Within SCAN, VAlO3 (space group R32, #155) is found to have an electron spin polarization in an energy window around EF of 100 % and a maximum site-projected spin moment of 1.861 μB.
Within GGA-PBEsol, Fe4Ni (space group Fmmm, #69) (+2% biaxial strain in the (001) plane) (remark: doubtful) is found to have an electron spin polarization in an energy window around EF of 4.74 % and an energy relative to the unstrained structure of 8.382 meV per atom.
Fe3Pd4Ni2Si3 (space group P-3m1, #164) (on the lattice of Fe3Co4Ni2Si3) was studied in AM05, where its electron spin polarization in an energy window around EF equals -50.12 % and its maximum site-projected spin moment equals 2.172 μB.
PtMn3 (space group Pm-3m, #221) was studied in GGA-PBEsol (remark: not the ground state), where its electron spin polarization in an energy window around EF equals 15.67 % and its maximum site-projected spin moment equals 0.544 μB. In the lab, it shows an ordered moment of 3 μB (for Mn, give or take 0.3, at 77 K, by neutron diffraction, on a powder).